cubic hafnium oxide by GGA-PBEsol (remark: without LO-TO splitting) -> highest phonon wavenumber at q = 0 (without LO–TO splitting) 590 1/cm [experimental value: HfO2 (P21/c): highest zone-centre phonon 773 cm⁻¹ (Raman scattering)]